With DFT-r2SCAN, we obtain for Sc2BeGeS6 (No. 14) an atomic volume of 22 Å³ per atom. Calculations on TaHf2N3 (No. 139) with DFT-r2SCAN yield an atomic volume of 11 Å³ per atom. With DFT-r2SCAN, we obtain for WTa2B2C2 (No. 187) an atomic volume of 10 Å³ per atom. Calculations on KNa2Zr5Ni4Cu2Sn6 (P3m1) with r²SCAN+rVV10 yield an atomic volume of 23 Å³ per atom. With HSEsol, we obtain for MnZn15Ge16As24P8 (P1) an atomic volume of 22 Å³ per atom. With r²SCAN+rVV10, we obtain for BiPb2Te3I (No. 160) an atomic volume of 37 Å³ per atom. Calculations on tetradymite-type Bi2Te2Se (R-3m) with rev-vdW-DF2 yield an atomic volume of 33 Å³ per atom. With vdW-DF-cx, we obtain for germanium disulphide-II an atomic volume of 23 Å³ per atom. As measured, it has a volume of 22.88 Å³/atom (diffraction).